Calculated properties

At the r²SCAN+rVV10 level, Y5GeTe4 [I4/m] shows a cell volume per atom of 28.3 A^3/atom.
According to r2SCAN meta-GGA, PtAuGa4 [P4/mmm] has a cell volume per atom of 18.1 A^3/atom.
According to r2SCAN meta-GGA, Hf2AlC MAX phase [P63/mmc] has a cell volume per atom of 16.5 A^3/atom.
At the r²SCAN+rVV10 level, ordered HgTe0.5S0.5 [I-42d] shows a cell volume per atom of 29.9 A^3/atom.
According to r2SCAN meta-GGA, Ba4RuH10 [Cmmm] has a cell volume per atom of 16.6 A^3/atom.
At the r2SCAN meta-GGA level, Re2Mn3Si [P63/mmc] shows a cell volume per atom of 12.4 A^3/atom.
At the r²SCAN+rVV10 level, Tl4Ge8S3 [R-3m] shows a cell volume per atom of 25.8 A^3/atom.
At the r2SCAN meta-GGA level, Zr2CS MAX phase shows a cell volume per atom of 15.5 A^3/atom. In the lab, Zr2CS (P63/mmc) shows a volume of 15.12 Å³/atom (diffraction).
According to r2SCAN meta-GGA, MgAuAl [P4/nmm] has a cell volume per atom of 18.4 A^3/atom.
According to r²SCAN+D4, BNH [Cm] has a cell volume per atom of 9.0 A^3/atom.
According to r²SCAN+rVV10, MoTc [P-3m1] has a cell volume per atom of 14.9 A^3/atom.
According to DFT (PBEsol), Hf4InGaC2 [P-6m2] has a cell volume per atom of 16.6 A^3/atom.
At the r2SCAN meta-GGA level, Tb11CdAuGe8Si3O42 [C2/m] shows a cell volume per atom of 11.0 A^3/atom.
At the r2SCAN meta-GGA level, Mo10Si5P [I422] shows a cell volume per atom of 14.1 A^3/atom.
At the r2SCAN meta-GGA level, Cs2Sn2Te3 [I2_13] shows a cell volume per atom of 56.8 A^3/atom.
At the r2SCAN meta-GGA level, VWC [P21212] shows a cell volume per atom of 11.6 A^3/atom.
According to r²SCAN+rVV10, Sr2Mg2O(BO3)2 [R-3m] has a cell volume per atom of 15.5 A^3/atom.
At the HSE06 hybrid DFT level, tetragonal Al2S3 shows a cell volume per atom of 18.5 A^3/atom.
According to r2SCAN meta-GGA, Be8Si3 [Ibam] has a cell volume per atom of 9.9 A^3/atom.
At the r2SCAN meta-GGA level, Rh3ZnGa2 [P4/mmm] shows a cell volume per atom of 13.4 A^3/atom.
At the r2SCAN meta-GGA level, BiGa2O6 [P4_2/mnm] shows a cell volume per atom of 11.3 A^3/atom.
At the r²SCAN+rVV10 level, TaO(PO4) [P4/n] shows a cell volume per atom of 11.6 A^3/atom. As measured, TaO(PO4) (P21/c) has a volume of 14.08 Å³/atom (diffraction).
According to HSE06+D3, SiSF8 [R3m] has a cell volume per atom of 15.3 A^3/atom.
At the r2SCAN meta-GGA level, YAs [P-6m2] shows a cell volume per atom of 25.5 A^3/atom. Measurements on YAs (Fm-3m) find a volume of 24.21 Å³/atom (diffraction).